Simulation summary

r2SCAN+rVV10 gives VMoSe4 in P-6m2 a lattice constant a of 3.318 Å, a lattice constant c of 12.96 Å, a density of 6.219 g/cm³ and a mean distance to the nearest neighbour of 2.509 Å.
r2SCAN+SOC predicts that Hf2Si in I4/mcm (+2% axial strain along [110] at fixed cross-section) has a density of states within about 0.2 eV of the Fermi level of 0.333 states/eV per atom, an energy relative to the unstrained cell of 6.188 meV/atom and a uniaxial stress, positive in tension of 5.263 GPa.
DFT-PBEsol gives ZnMg5O6 in P-6m2 ((11-20) biaxial strain, ε = +2%) an energy relative to the unstrained cell of 4.811 meV/atom and a mean in-plane stress, positive in tension of 3.659 GPa.
DFT-PBEsol predicts that ScLaSe2 in P4/mmm has a computed band gap of 0.00 eV.
DFT-PBEsol predicts that Hf2P2Se in P-3m1 (remark: doubtful: the gap is so narrow that the bands may be inverted) has a hole mass (harmonic mean over directions) of 0.603 m_e.
DD-RSH-CAM predicts that ZnCN2 in I-42d has a computed band gap of 6.26 eV. In the lab, ZnCN2 (I-42d) shows a band gap of 4.32 eV (indirect gap).
DFT-PBEsol gives PbNiZr2 in P2_1/m an elastic Debye temperature of 250.8 K.
hybrid DFT (HSE06) predicts that W2BaSe6 in C2/m has a mean distance from the Se site to its 2 nearest neighbours of 2.521 Å.
DFT (r2SCAN) predicts that In2Li2Se3Te in C2 has a volume of 28.0 Å³ per atom.
PET-MAD-S 1.6 (machine-learned potential) gives Al2AgLiS4 in I-4 a volume of 20.6 Å³ per atom.
DFT (r2SCAN) predicts that AlRbBrCl5 in P1 (remark: doubtful) has a hole mass (harmonic mean over directions) of 6.898 m_e.
MACE-MPA-0 (machine-learned potential) predicts that Zn2AlFe9 in P-3m1 has a volume of 12.1 Å³ per atom.
HISS predicts that Al2C in P-3m1 (in the Al2B lattice) has a computed band gap of 0.00 eV.
HSE06+D3 predicts that TeAsBr in P3m1 (in the TeAsCl lattice) has a computed smallest direct gap of 1.355 eV.
hybrid DFT (HSE06) predicts that Al3GaInP5 in Imm2 ((001) biaxial strain, ε = +1%) has a computed band gap of 2.27 eV.
r2SCAN+D3(BJ)-ATM gives InSiTe2S in C2 (at a pressure of 1 GPa) a computed band gap of 0.75 eV.